Simulation summary

cubic KTaO3 was studied in r2SCAN+D4, where its formation energy per atom equals -2.96 eV atom⁻¹. Experimentally, it has a formation enthalpy of -1408 kJ/mol (perovskite, powder, calorimetry).
Within BEEF-vdW, permingeatite (Cu3SbSe4) is found to have a volume of 24.1 Å^3/atom. Experimentally, Cu3SbSe4 (I-42m) has a volume of 22.59 Å³/atom (diffraction).
9R-BaRuO3 was studied in SCAN, where its volume equals 13.8 Å^3/atom. Experimentally, it has a volume of 13.78 Å³/atom (diffraction).
Within DFT (PBE), Na2SiO3 (Cmc21) is found to have a cell parameter a of 10.623 Å and a cell length b of 6.155 Å. In experiments on Na2SiO3 (Cmc21), a = 10.43, b = 6.02, c = 4.81 Å (diffraction, on the paper's own axes).
Within PBE0, B2S3-I is found to have a cell parameter a of 4.734 Å, a cell length b of 10.892 Å, a c lattice constant of 19.371 Å and a β of 91.92 deg.
rock salt RbI was studied in PBE0, where its compression modulus equals 10 GPa. As measured, RbI (Fm-3m) has a bulk modulus of 13.1 GPa (4.2 K).
huntite-type GdFe3(BO3)4 was studied in RPBE, where its cell parameter a equals 9.712 Å and its c lattice constant equals 7.814 Å. Experimentally, it has a = 9.52, c = 7.544 Å (trigonal huntite type, single crystal, 293 K, hexagonal setting, single-crystal X-ray diffraction).
TaMn2 (P63/mmc) was studied in r2SCAN+D4, where its formation energy per atom equals -0.10 eV atom⁻¹. Experimentally, it has a formation enthalpy of -43.51 kJ/mol (C14 Laves, MgZn2-type, high-temperature direct synthesis calorimetry).
Within LAK, CaAlSiN3 (Cc) is found to have a volume of 11.8 Å^3/atom.
Within r2SCAN+rVV10, double perovskite Cs2NaFeCl6 (Fm-3m) (remark: without LO-TO splitting) is found to have a highest Γ-point phonon frequency of 295 cm-1. Experimentally, it has a highest zone-centre phonon of 299.7 cm⁻¹ (single crystal, 110 K, polarised Raman scattering).
Within QSGW, Sn2P2S6 (Pc) (at the r²SCAN equilibrium geometry) is found to have a calculated Eg (direct) of 3.75 eV.
Within r2SCAN+D3, zircon-type YbVO4 is found to have a cell parameter a of 7.018 Å and a c lattice constant of 6.215 Å. When it is measured, a = 7.034, c = 6.243 Å (tetragonal).
Within revPBE, chalcopyrite CdGeAs2 is found to have a single-crystal elastic constant C33 of 66.7 GPa, a single-crystal elastic constant C44 of 35.3 GPa and a single-crystal elastic constant C66 of 33.1 GPa. Experimentally, it has a C33 of 86.6 GPa (single crystal), a C44 of 43.2 GPa (single crystal) and a C66 of 42.3 GPa (single crystal).
Cs2CuNbSe4 (Fddd) (r2SCAN+rVV10 optimized structure) was studied in r2SCAN+rVV10's gap plus its shift to 300 K, by r2SCAN's harmonic phonons, and in part a learned potential's expansion of a structure that it relaxed and DFT didn't, where its calculated band-gap energy equals 1.59 eV.
Within vdW-DF2, matlockite-type SrClF (P4/nmm) is found to have a cell parameter a of 4.209 Å and a c lattice constant of 7.117 Å. When it is measured, a = 4.126 Å (PbFCl type).
Within DFT (PBEsol), α-BeSO4 is found to have a calculated Eg (direct) of 7.15 eV.
Within MS2, Li2MoO3(TeO3) (P21/c) is found to have a calculated Eg (direct) of 3.21 eV.
Within revPBE+D3, Ni3Si (Pm-3m) is found to have a net magnetization of 0.00 μ_B/atom.
Within DFT-LDA, orthorhombic Al2W3O12 is found to have a highest phonon frequency as q → 0 including the nonanalytic term of 1062 cm-1.
Within optB86b-vdW, wurtz-stannite AgCd2GaS4 is found to have a formation energy per atom of -0.58 eV atom⁻¹.
Within vdW-DF-cx, Th3P4-type La3S4 is found to have a net magnetization of 0.00 μ_B/atom.
Within RPBE, LaIr2 (Fd-3m) is found to have a cell parameter a of 7.784 Å. Experiment gives it a = 7.686 Å (C15 Cu2Mg type).
rhombohedral BiI3 (R-3) was studied in PBE0, where its volume equals 49.8 Å^3/atom. Experimentally, it has a volume of 42.23 Å³/atom (diffraction).
Ti3AlC2 MAX phase was studied in HSE06+D3 (remark: without LO-TO splitting), where its highest Γ-point phonon frequency equals 722 cm-1. As measured, Ti3AlC2 (P63/mmc) has a highest zone-centre phonon of 663 cm⁻¹ (by Raman scattering).
Within DFT (PBEsol), CdSc2S4 (Fd-3m) is found to have a formation energy per atom of -1.60 eV atom⁻¹.
Within B3LYP, delafossite AgInO2 (R-3m) (on the r2SCAN structure) is found to have a calculated Eg (direct) of 2.87 eV. When it is measured, the smallest direct gap is 3.0 eV (3-layer polytype, powder, diffuse reflectance).
Within r2SCAN0, spinel CdCr2Se4 (Fd-3m) is found to have a Cr spin moment of 3.06 Bohr magnetons.
LiYbW2O8 (P2/c) was studied in DFT-LDA, where its volume equals 11.4 Å^3/atom. In experiments on it, the volume is 11.82 Å³/atom (diffraction).
monoclinic K3YF6 was studied in vdW-DF-cx, where its calculated band-gap energy equals 6.84 eV.
Within rev-vdW-DF2, tetragonal CsO2 is found to have an O spin moment of 0.32 Bohr magnetons.
Within r2SCAN meta-GGA, P2Se5 (P21/c) is found to have a volume of 29.1 Å^3/atom. As measured, it has a volume of 26.97 Å³/atom (295 K, diffraction).
Within r2SCAN-L, K2PdSe10 (Pbam) is found to have a volume of 30.1 Å^3/atom.